{"formula": "rock salt InN", "sg": "Fm-3m", "xc": "r²SCAN+SOC", "volume per atom [Å3/atom]": 13, "experimental value": "InN (P63mc): volume 15.39 Å³/atom (diffraction)"}
{"formula": "SnTe2Zn", "sg": "I4/mcm", "xc": "PBE", "formation energy from the elements [eV atom⁻¹]": 0.1}
{"formula": "Na2ZnSiO4", "sg": "Pc", "case": "+2.4% biaxial strain in the (001) plane, other dimensions held", "xc": "r²SCAN", "calculated smallest valence-to-conduction band gap at the same k-point [eV]": 3.846}
{"formula": "In3Ag5O4", "sg": "C2/m", "case": "at 6 GPa", "xc": "r²SCAN", "DOS near E_F (about ±0.4 eV) [states/eV per atom]": 0.254}
{"formula": "Ga2N6ScY3", "sg": "Cm", "xc": "PET-MAD-S 1.6 (machine-learned potential)", "isotropic shear modulus μ (Hill approximation) [GPa]": 45.19, "Young's modulus (Voigt–Reuss–Hill average) [GPa]": 121.8, "VRH Poisson's ratio": 0.347, "longitudinal sound speed in the polycrystalline material [km/s]": 6.246, "transverse sound velocity v_t of the polycrystalline aggregate [km/s]": 3.022, "Debye temperature Θ_D from the average sound velocity [K]": 410.3}
{"formula": "FeMn2Ni", "sg": "P4/mmm", "case": "under uniaxial strain of -1.5% in the [110] direction", "xc": "PBE", "average transverse strain [%]": 0.439}
{"formula": "alpha-PbO2-type O2Ti", "case": "(010) in-plane biaxial strain of +3%, no out-of-plane cell relaxation", "xc": "GFN1-xTB (tight binding)", "harmonic mean of the directional hole effective masses [m_0]": 1.085, "ΔE vs. the undeformed cell [meV/atom]": 17.12, "average in-plane normal stress (+ tensile, − compressive) [GPa]": 9.240, "experimental value": "unstrained O2Ti (anatase, I41/amd): hole mass 0.8 m_e (298 K)"}
{"formula": "CaLa2O6Ti", "sg": "P21/c", "case": "under uniaxial strain of +1.5% in the [010] direction", "xc": "LDA", "ΔE vs. the undeformed cell [meV/atom]": 1.374, "uniaxial stress (tension positive) [GPa]": 2.259}
{"formula": "GaInO3", "sg": "R32", "xc": "PBEsol", "mass density [g/cm3]": 6.886, "⟨d_NN⟩ [Å]": 2.031, "cell parameter a [Å]": 5.284, "c-axis lattice parameter [Å]": 13.92, "mean bond length between the O site and its 4 nearest neighbours [Å]": 2.106}
{"formula": "AlAs2Ga5P4", "sg": "P3m1", "case": "under uniaxial strain of +0.8% in the [11-20] direction", "xc": "PBEsol", "volume per atom [Å3/atom]": 22}
{"formula": "Ge3Ru4Si", "sg": "R3", "case": "-1% isotropic strain within the (11-20) plane", "xc": "PBE", "c-axis lattice parameter [Å]": 8.249, "mass density [g/cm3]": 9.571, "⟨d_NN⟩ [Å]": 2.436, "min. Ge–1NN distance [Å]": 2.447, "maximum distance from Ge to its first-shell neighbors [Å]": 3.070, "strain perpendicular to the (11-20) plane [%]": 0.739}
{"formula": "Ag6Na8Ni2O9", "sg": "P-3", "xc": "PBE+U", "net spin moment [μB/atom]": 0.2}
{"formula": "HfZrSi2O8", "sg": "I-4m2", "case": "-1.2% uniaxial strain along [100]", "xc": "PBE", "calculated E_gap [eV]": 4.7}
{"formula": "BiBrGa2", "sg": "P-6m2", "xc": "r²SCAN+rVV10", "DOS near E_F (about ±0.2 eV) [states/eV per atom]": 0.251}
{"formula": "trigonal Se", "xc": "PET-OMAD-S+D3(BJ) (machine-learned potential)", "minimum optical phonon frequency ω_min at the Γ point (imaginary modes negative) [cm-1]": 125.8}
{"formula": "As4Na4NbSb", "sg": "I222", "xc": "PBE", "Debye temperature Θ_D from the average sound velocity [K]": 168.5}
{"formula": "Na2O", "sg": "Pn-3m", "xc": "PET-OMAD-S+D3(BJ) (machine-learned potential)", "isotropic shear modulus μ (Hill approximation) [GPa]": 16.82, "Young's modulus (Voigt–Reuss–Hill average) [GPa]": 43.59, "stiffness matrix element C11 [GPa]": 41.55, "stiffness matrix element C12 [GPa]": 32.57, "stiffness matrix element C44 [GPa]": 37.23, "VRH Poisson's ratio": 0.296}
{"formula": "Bi2La", "sg": "Cmce", "xc": "PBEsol", "mass density [g/cm3]": 9.701, "⟨d_NN⟩ [Å]": 3.193, "cell parameter a [Å]": 6.551, "cell parameter along the b axis [Å]": 6.451, "c-axis lattice parameter [Å]": 18.04, "mean bond length between the La site and its 9 nearest neighbours [Å]": 3.405}
{"formula": "V2WMo", "sg": "Fm-3m", "xc": "PBEsol", "cell parameter a [Å]": 6.082, "mass density [g/cm3]": 11.27, "⟨d_NN⟩ [Å]": 2.633}
{"formula": "C2NbSi", "sg": "P3m1", "xc": "r²SCAN", "remark": "doubtful: it includes the strain energy of another functional's geometry", "formation energy from the elements [eV atom⁻¹]": 0.0}
{"formula": "AlGa2InSe6", "sg": "R3", "case": "-1.6% isotropic strain within the (0001) plane", "xc": "PBEsol", "strain perpendicular to the (0001) plane [%]": 1.238}
{"formula": "IrNi2PdSi4", "sg": "Pm", "case": "+1% isotropic strain within the (010) plane", "xc": "PBE", "DOS near E_F (about ±0.2 eV) [states/eV per atom]": 0.284}
{"formula": "FeO3Sc", "sg": "R-3", "case": "using the GaFeO3 cell parameters", "xc": "PBE", "maximum local spin moment [μ_B]": 3.620, "experimental value": "unstrained FeO3Sc (R3c): ordered moment 3.71 μB (for Fe, roughly, at 5 K)"}
{"formula": "N3W4", "sg": "I4/mmm", "xc": "PBEsol", "DOS near E_F (about ±0.2 eV) [states/eV per atom]": 0.683}
{"formula": "ferroelectric LiNbO3", "case": "+1.5% isotropic strain within the (0001) plane", "xc": "PBE", "cell parameter a [Å]": 5.264, "c-axis lattice parameter [Å]": 13.89, "mass density [g/cm3]": 4.418, "⟨d_NN⟩ [Å]": 1.937, "min. Nb–1NN distance [Å]": 1.888, "maximum distance from Nb to its first-shell neighbors [Å]": 1.888, "experimental value": "unstrained LiNbO3 (trigonal, R3c): a = 5.148 Å (single crystal), density 4.64 g/cm³ (X-ray density)"}
{"formula": "Ir2TaV", "sg": "P4/mmm", "xc": "PET-OMat-S (machine-learned potential)", "compression modulus [GPa]": 261}
{"formula": "AlLaTe3", "sg": "P3m1", "xc": "PBE+D3(BJ)", "harmonic mean of the directional hole effective masses [m_0]": 0.527, "isotropic shear modulus μ (Hill approximation) [GPa]": 13.80, "Young's modulus (Voigt–Reuss–Hill average) [GPa]": 35.80, "stiffness matrix element C11 [GPa]": 52.77, "stiffness matrix element C12 [GPa]": 21.82}
{"formula": "CdMn4O8", "sg": "R-3m", "xc": "PBE+U", "volume per atom [Å3/atom]": 13}
{"formula": "S4TaW", "sg": "P-3m1", "case": "+2.4% isotropic strain within the (0001) plane", "xc": "PBE+D3(BJ)", "volume per atom [Å3/atom]": 19}
{"formula": "AlCo4Mo", "sg": "F-43m", "xc": "PBEsol", "formation energy from the elements [eV atom⁻¹]": -0.1}
{"formula": "FeO4V", "sg": "Cmmm", "xc": "PBEsol", "DOS near E_F (about ±0.2 eV) [states/eV per atom]": 0.671, "spin polarization ratio near the Fermi energy [%]": -67.35, "maximum local spin moment [μ_B]": 1.351, "experimental value": "FeO4V (P-1): ordered moment 4.51 μB (for Fe, the largest of three sites, along the ellipse's major axis, at 2 K, by neutron diffraction)"}
{"formula": "EuGeN2", "sg": "P3m1", "xc": "PET-OMat-S (machine-learned potential)", "stiffness matrix element C44 [GPa]": 7.65}